Calculated properties

orthorhombic ordered NiSb$_{0.5}$P$_{0.5}$ in P2$_{1}$2$_{1}$2$_{1}$, orthorhombic | r2SCAN+rVV10 | volumetric mass density: 7.53 g cm⁻³ | energy above the lowest-energy combination of other phases: 126 meV per atom | cohesive energy per atom: 4.32 eV/atom | DOS at the Fermi level: 0.35 per eV per atom
triclinic FeNb$_{5}$O$_{14}$ in P-1, triclinic | r²SCAN | net magnetization: 0.00 μ_B/atom
monoclinic CoCrGaMnN$_{4}$ in Pc, monoclinic | r²SCAN | net magnetization: 0.38 μ_B/atom
AcTaO4 in C2/c | HSE06 | theoretical minimum vertical gap between the valence and conduction bands: 6.09 eV
triclinic CaMnO$_{4}$Se in P-1, triclinic | r2SCAN+U | average volume per atom: 14.1 Å³/atom
tetragonal CuPSn in P4/nmm, tetragonal | r2SCAN+rVV10 | average volume per atom: 18.5 Å³/atom
orthorhombic CoLi$_{2}$O$_{12}$P$_{4}$ in Pbcn, orthorhombic | HSE06 | average volume per atom: 12.2 Å³/atom
V2OS3 in C2/m | r2SCAN+rVV10 | volumetric mass density: 3.71 g cm⁻³ | energy above the lowest-energy combination of other phases: 64 meV per atom | cohesive energy per atom: 5.07 eV/atom | DOS at the Fermi level: 0.19 per eV per atom
orthorhombic CNbO$_{4}$ in Cmm2, orthorhombic | r2SCAN+rVV10 | volumetric mass density: 2.94 g cm⁻³ | energy above the lowest-energy combination of other phases: 160 meV per atom | cohesive energy per atom: 6.38 eV/atom
NbSe3 in P21/m, (10-2) surface | r2SCAN+rVV10 (remark: perhaps lowered by a distortion) | E$_{surf}$: 0.33 J/m²
V3PdSb3 in P21/c | r2SCAN+rVV10 | highest magnetic moment on any atom: 2.16 μ_B | μ$_{0M}$: 0.00 T | absolute value of the spin polarization at E$_{F}$: 0.00 %
monoclinic CoPd$_{5}$Si$_{2}$(010) slab in P2$_{1}$/m, monoclinic | r²SCAN | work function Φ: 4.33 eV
trigonal FeMnO$_{6}$Ru in P312, trigonal | r2SCAN+U | net magnetization: 0.11 μ_B/atom
trigonal LiN$_{2}$ScZn in P3m1, trigonal | AFQMC on the volume (with the RPA's size correction) | V$_{AFQMC}$: 10.29 Å³/atom | ΔV/V (AFQMC − DFT): 1.0 % | B$_{0}$ (AFQMC): 172 GPa
monoclinic La$_{2}$MoO$_{6}$ in P2$_{1}$/c, monoclinic | r²SCAN | bulk modulus B$_{0}$: 131 GPa
monoclinic ordered Cd$_{0.5}$Zn$_{0.5}$SnSb$_{2}$ in P2$_{1}$, monoclinic | r2SCAN+rVV10 | volumetric mass density: 6.61 g cm⁻³ | energy above the lowest-energy combination of other phases: 114 meV per atom | cohesive energy per atom: 2.59 eV/atom | DOS at the Fermi level: 0.21 per eV per atom
Ta2Mo2C3 in R-3m, (01-15) surface | r²SCAN | work function Φ: 3.69 eV
monoclinic Ca$_{2}$O$_{5}$Y$_{2}$ in P2$_{1}$/m, monoclinic | r²SCAN | average volume per atom: 13.9 Å³/atom
tetragonal GePt$_{2}$Ti in I4/mmm, tetragonal | r²SCAN | volumetric mass density: 13.93 g cm⁻³ | energy above the lowest-energy combination of other phases: 208 meV per atom | cohesive energy per atom: 5.64 eV/atom | DOS at the Fermi level: 0.56 per eV per atom
hexagonal LiPSc in P-62m, hexagonal | r²SCAN | highest magnetic moment on any atom: 0.39 μ_B | μ$_{0M}$: 0.20 T | absolute value of the spin polarization at E$_{F}$: 41 % | energy of the lowest non-ferromagnetic order relative to the ferromagnetic state: 10 meV per magnetic atom
orthorhombic CFe$_{3}$Si in Cmcm, orthorhombic | PBEsol | formation energy per atom: -0.23 eV/atom
cubic Al$_{3}$Ti$_{2}$V$_{11}$ in Pm-3m, cubic | r²SCAN | net magnetization: 0.00 μ_B/atom
trigonal ordered MoTe$_{1.5}$Se$_{0.5}$ in P3m1, trigonal | r2SCAN+rVV10 | net magnetization: 0.00 μ_B/atom
orthorhombic Li$_{2}$O$_{2}$ (lithium peroxide) in Immm, orthorhombic | r²SCAN | average volume per atom: 8.4 Å³/atom [lab value: Li2O2 (P63/mmc): volume 8.47 Å³/atom (diffraction)]